DFT results

At the PET-OMAD-S (machine-learned potential) level, InGaSb2 in P3m1 shows an elastic stiffness coefficient c44 of 19.86 GPa, an isotropic Poisson ratio (VRH) of 0.284, an estimated Vickers hardness (empirical correlation) of 3.345 GPa, a vL (polycrystal) of 3.611 km/s, an aggregate shear-wave velocity VS of 1.984 km/s and a Debye temperature from elastic wave velocities of 208.3 K. At the DFT-PBE level, AlGa2Sb3 in Imm2, no. 44 (uniaxial ε_[100] = +3%, ε⊥ = 0) shows a mean NN distance of 2.705 Å, a shortest Al–X distance (X in the first shell) of 2.711 Å and a longest Al bond length in the first coordination shell of 2.734 Å. At the DFT-PBEsol level, a 2D slab of ordered W0.5Mo0.5S2 shows an electron affinity (EA) of 4.05 eV. At the PW91 level, VNbSe2Te2 in P-6m2, no. 187 (P = 3 GPa) shows a net spin moment of 0.12 Bohr magnetons per atom. According to DFT-PBEsol, VCr2Te4 in C2/m, no. 12 (-1% (001) biaxial strain) has a density of electronic states g(E) within roughly 0.2 eV on either side of the Fermi level of 0.587 states/eV per atom, an electron spin polarization in an energy window around EF of 32.76 %, a maximum local spin moment of 2.899 Bohr magnetons, an E_strained − E_unstrained of 1.748 meV per atom and an average in-plane normal stress (+ tensile, − compressive) of -1.233 GPa. At the PBE+SOC level, a 2D slab of ordered PtSe0.5Te0.5 (remark: doubtful) shows a work function of 4.48 eV. At the DFT-PBEsol level, Ge3HfO8 in C2/m, no. 12 shows a calculated bandgap of 1.97 eV. According to PBE+D3, a 2D slab of BiSbTe3 (in-plane εxx = εyy = +1.5%) has an E_strained − E_unstrained of 3.750 meV per atom and a mean in-plane 2D stress (positive = tensile) of 1.181 N/m. According to PBE+D3(BJ), ZrCl4 in P2/c, no. 13 (remark: doubtful) has a me* of 3.27 m_0. At the SevenNet-l3i5 (machine-learned potential) level, ordered Ge0.25Si0.75O2 in C2/m, no. 12 ((100)-plane biaxial strain: +1.5%, cell clamped out of plane) shows an E_strained − E_unstrained of 7.912 meV per atom and an average in-plane normal stress (+ tensile, − compressive) of 9.773 GPa. According to PBE+U, CrNaGe2O6 in C2/c, no. 15 has a maximum local spin moment of 2.930 Bohr magnetons. According to DFT-PBE, ordered NiGe0.25Si0.75 in Pm, no. 6 (P = 8 GPa) has a lattice constant a of 5.182 Å, a b-axis length of 3.328 Å, a cell parameter along the c axis of 5.583 Å, a ρ_calc of 6.754 g/cm^3, a mean NN distance of 2.278 Å and a shortest Si–X distance (X in the first shell) of 2.258 Å. According to DFT-PBEsol, ordered PbMo0.5W0.5O4 in I-4, no. 82 (under uniaxial strain of -2% in the [110] direction) has a mean atomic volume of 14.7 Å3/atom. According to DFT-PBEsol, gamma-Si3N4 (remark: without LO-TO splitting) has a maximum zone-center phonon frequency (no LO-TO splitting) of 953 cm^-1. Experimentally, Si3N4 (P63/m) has a highest zone-centre phonon of 1047 cm⁻¹ (Raman). According to PET-OMat-S (machine-learned potential), ordered AlP0.25Sb0.75 in Pmm2, no. 25 (+1% (001) biaxial strain) has an E_strained − E_unstrained of 1.373 meV per atom and an average in-plane normal stress (+ tensile, − compressive) of 0.811 GPa. According to DFT-r2SCAN, NbPb2ScO6 in Amm2, no. 38 (-1% (001) biaxial strain) has a mean atomic volume of 13.8 Å3/atom.